compound & space group & system & measured & method & remark & net magnetization [Bohr magnetons per atom] \\
\hline
orthorhombic RuAg & Cmmm & - & - & DFT (PBEsol) & - & 0.28 \\
rhombohedral CoCu & R-3m & - & - & r2SCAN meta-GGA & - & 0.88 \\
orthorhombic VHf2NbO8 & Cmm2 & - & - & TPSS & - & 0.17 \\
cubic Fe & Fm-3m & +4.5% biaxial strain in the (110) plane, other dimensions held & unstrained Fe (bcc, Im-3m): saturation moment per atom 2.2 μB & r2SCAN meta-GGA & - & 2.64 \\
orthorhombic MnFeNi6 & Cmmm & - & - & r2SCAN meta-GGA & - & 1.36 \\
cubic Hf2Fe21C6 & Fm-3m & - & - & DFT (PBE) & - & 1.30 \\
FePS3 & C2/m & +0.75% biaxial strain in the (001) plane & - & DFT-LDA & - & 0.80 \\
trigonal VReS4 & P-3m1 & at 0.5 GPa & - & rev-vdW-DF2 & - & 0.09 \\
rhombohedral Co2CuAl2 & R-3m & -2.4% biaxial strain in the (0001) plane & - & DFT (PBE) & doubtful & 0.49 \\
tetragonal FePt3 & P4/mmm & +1% biaxial strain in the (001) plane & unstrained FePt3 (disordered, Fm-3m): saturation moment per atom 1 μB (disordered by plastic deformation, 24.9 at.% Fe) & DFT (PBEsol) & - & 0.00 \\
tetragonal Ti3MoRuCo & P4mm & +1% biaxial strain in the (001) plane & - & r2SCAN meta-GGA & - & 0.08 \\
L10 NiFe & P4/mmm & - & Fe0.5Ni0.5 (alloy, Fm-3m): saturation moment per atom 1.65 μB (magnetisation) & DFT (PBE) & - & 1.62 \\
tetragonal TiVO4 & I-4m2 & started as F222 & - & DFT (PBEsol) & - & 0.16 \\
tetragonal Ba2BiVO6 & P4/mmm & - & - & DFT (PBE) & - & 0.07 \\
tetragonal AuCuFe2Bi2 & P-4m2 & - & - & DFT-LDA & - & 0.82 \\
tetragonal Ag2MnGeSe4 & I-42m & - & - & DFT (PBEsol) & not the ground state & 0.62 \\
tetragonal MnFe2Al & I4/mmm & - & MnFe2Al (L21): saturation moment per atom 0.395 μB (spontaneous magnetisation at 4.2 or 5 K) & r2SCAN meta-GGA & - & 0.65 \\
MnFeBr4 & - & 2D form & - & DFT (PBE) & - & 1.50 \\
tetragonal VTaO4 & I41md & -2% biaxial strain in the (001) plane & - & DFT-LDA & - & 0.33 \\
orthorhombic Mg3CoF8 & Cmmm & +2% biaxial strain in the (100) plane & - & DFT (PBEsol) & - & 0.25 \\
cubic Mn2Co21B6 & Fm-3m & - & - & DFT (PBE) & - & 0.95 \\
rhombohedral CaCeRu2O6 & R32 & at 2 GPa & - & DFT (PBEsol) & - & 0.19 \\
rutile CoF2 & - & +0.8% biaxial strain in the (001) plane & - & r²SCAN+rVV10 & - & 1.00 \\
hexagonal MoVS4 & P-6m2 & at 2 GPa & - & DFT-LDA & - & 0.00 \\